{"formula": "Zn2HgMgO4", "sg": "P3m1, no. 156", "xc": "GGA-PBE", "remark": "without LO-TO splitting", "maximum zone-center phonon frequency (no LO-TO splitting) [cm-1]": 557}
{"formula": "TaVSi2", "sg": "Cmmm, no. 65", "case": "lattice parameters set to HfTaSi2 values", "xc": "GGA-PBE", "average band velocity magnitude at E_F [10⁵ m/s]": 4.547}
{"formula": "ZnCdMg2Se4", "sg": "Pm, no. 6", "case": "-1% strain applied along the [100] axis", "xc": "r2SCAN+D3(BJ)", "E_strained − E_unstrained [meV/atom]": 0.552, "uniaxial stress (+ tensile, − compressive) [GPa]": -0.683}
{"formula": "AlAs", "sg": "Cmcm", "xc": "WC", "density of electronic states g(E) within roughly 0.4 eV on either side of the Fermi level [states/eV per atom]": 0.355}
{"formula": "In2NiCuAg4", "sg": "Pmm2, no. 25", "xc": "MACE-MPA-0 (machine-learned potential)", "formation energy [eV atom⁻¹]": 0.03}
{"formula": "Pd2GeSi", "sg": "Pmc2_1, no. 26", "xc": "GGA-PBEsol", "cell volume per atom [Å3/atom]": 15.2}
{"formula": "SnPb4Se5", "sg": "R-3m, no. 166", "case": "+1% biaxial strain in (0001), no Poisson relaxation", "xc": "GGA-PBEsol", "average distance from each atom to its closest neighbor [angstrom]": 3.049, "shortest center-to-vertex distance in the Se coordination polyhedron [angstrom]": 3.010, "longest Se bond length in the first coordination shell [angstrom]": 3.073}
{"formula": "NbW2TiC4", "sg": "Pmm2, no. 25", "case": "under an applied pressure of 10 GPa", "xc": "LAK", "density of electronic states g(E) within roughly 0.2 eV on either side of the Fermi level [states/eV per atom]": 0.507}
{"formula": "TlAlPAs", "sg": "R3m", "xc": "GGA-PBE", "lowest Γ-point phonon frequency excluding acoustic modes (imaginary reported as negative) [cm-1]": 53.40}
{"formula": "MnBaPAs", "sg": "I4/mmm, no. 139", "case": "+0.8% (110) biaxial strain", "xc": "GGA-PBEsol", "largest local magnetic moment (spin contribution) [Bohr magnetons]": 2.864, "mean biaxial stress (tension positive) [GPa]": 1.090}
{"formula": "Ga5Al3N8", "sg": "Cm", "case": "+1% uniaxial strain along [001]", "xc": "GGA-PBEsol", "cell volume per atom [Å3/atom]": 11.1}
{"formula": "VHI", "sg": "P6_3/mmc, no. 194", "case": "under an applied pressure of 2 GPa", "xc": "AM05", "density of electronic states g(E) within roughly 0.2 eV on either side of the Fermi level [states/eV per atom]": 1.168, "spin polarization near the Fermi level [%]": 100, "largest local magnetic moment (spin contribution) [Bohr magnetons]": 2.727}
{"formula": "Fe3AgF10", "sg": "Cc, no. 9", "xc": "r²SCAN", "net magnetic moment μ [μB/atom]": 0.00}
{"formula": "ZrSiC2", "sg": "P3m1, no. 156", "xc": "WC", "calculated lowest direct bandgap [eV]": 1.153}
{"formula": "Ga2InP3", "sg": "I-4m2, no. 119", "case": "-1.2% strain applied along the [100] axis", "xc": "rev-vdW-DF2", "m_h* (harmonic average over directions) [mₑ]": 0.154, "E_strained − E_unstrained [meV/atom]": 1.142, "uniaxial stress (+ tensile, − compressive) [GPa]": -1.341}
{"formula": "HgMgTe2", "sg": "P3m1, no. 156", "xc": "GW (G₀W₀@LDA)", "calculated lowest direct bandgap [eV]": 0.677}
{"formula": "BeGeCTe", "sg": "I2_12_12_1, no. 24", "case": "+3% (010) biaxial strain", "xc": "GGA-PBEsol", "cell volume per atom [Å3/atom]": 17.0}
{"formula": "TaZrC2", "sg": "R-3m, no. 166", "case": "+1% strain applied along the [0001] axis", "xc": "GGA-PBEsol", "cell volume per atom [Å3/atom]": 11.8}
{"formula": "GdFeO3-type ZrBaS3", "case": "-4.5% (010) biaxial strain", "xc": "HSE06@PBE", "calculated band gap E_g [eV]": 1.54, "measured": "unstrained ZrBaS3 (distorted perovskite, Pnma): band gap = 1.81 eV (ceramic, 300 K, photoluminescence)"}
{"formula": "AlGa2N3", "sg": "P3m1, no. 156", "case": "+3% (0001) biaxial strain", "xc": "HSE06@PBE", "calculated band gap E_g [eV]": 3.17, "measured": "AlGa2N3 (alloy, P63mc): band gap = 4.09 eV (film, photoluminescence peak)"}
{"formula": "GaAlPN", "sg": "Pm, no. 6", "xc": "GGA-PBEsol", "formation energy [eV atom⁻¹]": -0.58}
{"formula": "MgZnGe2O6", "sg": "R3", "case": "-2% biaxial strain in the (0001) plane", "xc": "GGA-PBEsol", "E_strained − E_unstrained [meV/atom]": 12.07, "mean biaxial stress (tension positive) [GPa]": -9.536}
{"formula": "Hg5Se2Te3", "sg": "R-3m, no. 166", "xc": "GGA-PBE", "remark": "doubtful", "density of electronic states g(E) within roughly 0.2 eV on either side of the Fermi level [states/eV per atom]": 0.480}
{"formula": "CrB-type CaSi", "case": "under an applied pressure of 2 GPa", "xc": "GGA-PBE", "calculated band gap E_g [eV]": 0.00}
{"formula": "Chevrel phase CaMo6S8", "xc": "MS2", "remark": "doubtful: it includes the strain energy of another functional's geometry", "formation energy [eV atom⁻¹]": -0.90}
{"formula": "Zn3Mg3P4", "sg": "P-43m, no. 215", "xc": "GGA-PBE", "conduction-band effective mass [mₑ]": 0.33}
{"formula": "WZrN2", "sg": "P-6m2, no. 187", "xc": "GGA-PBEsol", "cell volume per atom [Å3/atom]": 10.9}
{"formula": "Pb2Cs2Cl3Br3", "sg": "P4mm, no. 99", "case": "under an applied pressure of 1 GPa", "xc": "PET-MAD-S 1.6 (machine-learned potential)", "cell volume per atom [Å3/atom]": 37.7}
{"formula": "rhombohedral CrBr3", "xc": "vdW-DF2", "net magnetic moment μ [μB/atom]": 0.75, "measured": "saturation moment per atom = 0.75 μB (extrapolated to 0 K)"}
{"formula": "TaP", "sg": "I4_1md, no. 109", "case": "-1.6% strain applied along the [100] axis", "xc": "GGA-PBEsol", "cell volume per atom [Å3/atom]": 15.4}
{"formula": "Ge3Si", "sg": "P3m1, no. 156", "case": "-1.5% uniaxial deformation along [0001], cell otherwise fixed", "xc": "PET-MAD-S 1.6 (machine-learned potential)", "remark": "without LO-TO splitting", "maximum zone-center phonon frequency (no LO-TO splitting) [cm-1]": 402}
{"formula": "TiCrLiO4", "sg": "Imma, no. 74", "xc": "LDA", "largest local magnetic moment (spin contribution) [Bohr magnetons]": 2.412}